formula & symmetry & case & theory & result & observed \\
\hline
Cl & Cmce & at 3 GPa & PET-OMat-S+D3(BJ) (machine-learned potential) & volume 22.0 Å³/atom & Cl (Cmce) at ambient pressure: volume = 29.05 Å³/atom (diffraction) \\
ScZrBi & I4/mmm & - & LDA & density of states within about 0.2 eV of the Fermi level 1.099 states/eV per atom & - \\